First-principles data

rhombohedral Ge1 Hf1 O4 in R-3m by LAK -> hole effective mass (harmonic mean over directions) 0.978 mₑ
rhombohedral Al1 Bi1 Fe2 O6 in R3 by revTPSS (remark: doubtful: it includes the strain energy of another functional's geometry) -> ΔH_f -1.61 eV per atom
TiTaNbAl9 in Fmm2 by MACE-MPA-0 (machine-learned potential) -> volume per atom 15.4 Å^3/atom
orthorhombic Al1 N3 Sc2 in Immm by CHGNet 0.3.0 (machine-learned potential) -> polycrystalline shear modulus in the Voigt-Reuss-Hill approximation 78.82 GPa, E_VRH 204.3 GPa, Poisson's ratio ν_H in the Hill approximation 0.296, longitudinal sound speed in the polycrystalline material 8.064 km s⁻¹, polycrystalline transverse sound velocity 4.339 km s⁻¹, θ_D from the mean sound velocity 658.5 K
cubic Al1 Mo6 Pt1 in Pm-3, +3% uniaxial strain along [110], other dimensions held by EAM (force field) -> strain energy 16.16 meV per atom, uniaxial stress σ (positive in tension) 10.53 GPa
Ru5Pt in P-6m2 by PBE+SOC -> near-Fermi-level density of states (DOS, window half-width ≈ 0.2 eV) 0.972 states/eV per atom
tetragonal B4 Fe4 La1 in P42/n by GGA-PBE -> maximum local spin moment 0.090 μ_B
Sb in P63/mmc by GGA-PBEsol -> near-Fermi-level density of states (DOS, window half-width ≈ 0.2 eV) 0.640 states/eV per atom, average v_F 12.30 10⁵ m/s
tetragonal Lu2 Mg1 O4 in I4/mmm, on the lattice of MgLa2O4 by r2SCAN+rVV10 -> hole effective mass (harmonic mean over directions) 1.234 mₑ
monoclinic B2 N1 Sb1 in C2/m by r²SCAN -> near-Fermi-level density of states (DOS, window half-width ≈ 0.2 eV) 0.091 states/eV per atom
Y2ScInN4 in Cm, +1% biaxial strain in the (001) plane by PBE0+D3(BJ)-ATM -> calculated direct gap E_g,dir 2.988 eV
monoclinic Hf1 Se2 Te2 Zr1 in Pm by r2SCAN+rVV10 (remark: doubtful: it includes the strain energy of another functional's geometry) -> ΔH_f -1.27 eV per atom
trigonal Ge3 Si3 Sn2 in P3m1 by SevenNet-l3i5 (machine-learned potential) -> min. optical phonon freq. at Γ (imag. as negative) 41.31 cm^-1
orthorhombic Ba1 Hf2 O6 Pb1 in Pmm2, +1.6% uniaxial strain along [001] by GGA-PBE -> volume per atom 14.9 Å^3/atom
Al6N5P in Cm by PET-OMat-S (machine-learned potential) -> θ_D from the mean sound velocity 786.8 K
cubic Ta1 Zn2 in Fd-3m by revPBE -> volume per atom 15.2 Å^3/atom
hexagonal-diamond Ge in P63/mmc, started as lonsdaleite by RPBE -> volume per atom 24.5 Å^3/atom [expt.: Ge (Fd-3m): volume = 22.64 Å³/atom (298 K, diffraction)]
Sr2TiSnO6 in P4/mmm by r²SCAN -> calculated direct gap E_g,dir 2.680 eV
half-Heusler YPdBi, +3% uniaxial strain along [110] by BLYP -> volume per atom 27.1 Å^3/atom
Pb2RuO4 in I4/mmm by SevenNet-l3i5 (machine-learned potential) -> min. optical phonon freq. at Γ (imag. as negative) -68.38 cm^-1
cubic Co1 Cu1 Ni1 Sn1 in F-43m by r2SCAN+rVV10 -> magnetic moment 0.43 μB per atom
TiVO4 in P-421m by MACE-MPA-0 (machine-learned potential) -> bulk modulus B_0 193 GPa
trigonal Cd1 Hg1 Se2 in P3m1 by r²SCAN (remark: doubtful: the gap is so narrow that the bands may be crossed or inverted) -> calculated direct gap E_g,dir 0.091 eV
Ga1 Se1, sheet by HSE06@PBE -> calculated direct gap E_g,dir 3.055 eV
tetragonal Nb1 O4 Y1 in P-4m2, at 10 GPa by GGA-PBEsol -> volume per atom 10.7 Å^3/atom [expt.: Nb1 O4 Y1 (C2/c) at ambient pressure: volume = 12.36 Å³/atom (diffraction)]
KNbS3 in R3m by GGA-PBEsol -> min. optical phonon freq. at Γ (imag. as negative) 87.69 cm^-1, average high-frequency dielectric constant 12.64, orientationally averaged refractive index in the long-wavelength limit 3.556
AgCu5Sn2 in Pm, +1.5% uniaxial strain along [100] by PET-OMAD-S (machine-learned potential) -> volume per atom 14.6 Å^3/atom
bixbyite Al2O3 in Ia-3 by GGA-PBE -> ρ 3.744 g/cm3, ⟨d_NN⟩ 1.876 Å, a 8.977 Å, avg. NN distance at the Al site (6 neighbors) 1.935 Å [expt.: Al2O3 (sapphire, R-3c): density = 3.98 g/cm³ (293 K)]
hexagonal P3 Ru2 in P63/mmc by GGA-PBEsol -> ΔH_f -0.14 eV per atom
cubic Ag1 Au1 Mg1 Sn1 in F-43m, at 3 GPa by GGA-PBE -> near-Fermi-level density of states (DOS, window half-width ≈ 0.2 eV) 0.297 states/eV per atom, average v_F 8.785 10⁵ m/s
rhombohedral Al1 Ga1 N1 P1 in R3m, at 10 GPa by GGA-PBEsol -> min. optical phonon freq. at Γ (imag. as negative) 105.3 cm^-1
trigonal Cd1 S3 Zn2 in P3m1, -1.2% uniaxial strain along [1-100] by HSE06@PBE -> calculated E_gap 2.41 eV